Calculated properties

Formula & Space group & Case & Theory & Result & observed \\
\hline
CeRhZn2In3 & No. 115 & - & DFT-PBEsol & volume 20.9 A^3/atom & - \\
MgCdSSe & No. 156 & - & DFT-PBEsol & lowest optical-branch frequency at the BZ center (negative for an imaginary mode) 47.73 cm⁻¹; mean electronic dielectric constant ε∞ 5.426 & - \\
rutile SnO2 & No. 136 & - & DFT (LDA) & volume 11.7 A^3/atom & volume 11.97 Å³/atom (diffraction) \\
W2MoSi6 & No. 21 & (001) in-plane biaxial strain of -0.5% & PET-OMAD-S (machine-learned potential) & volume 13.2 A^3/atom & - \\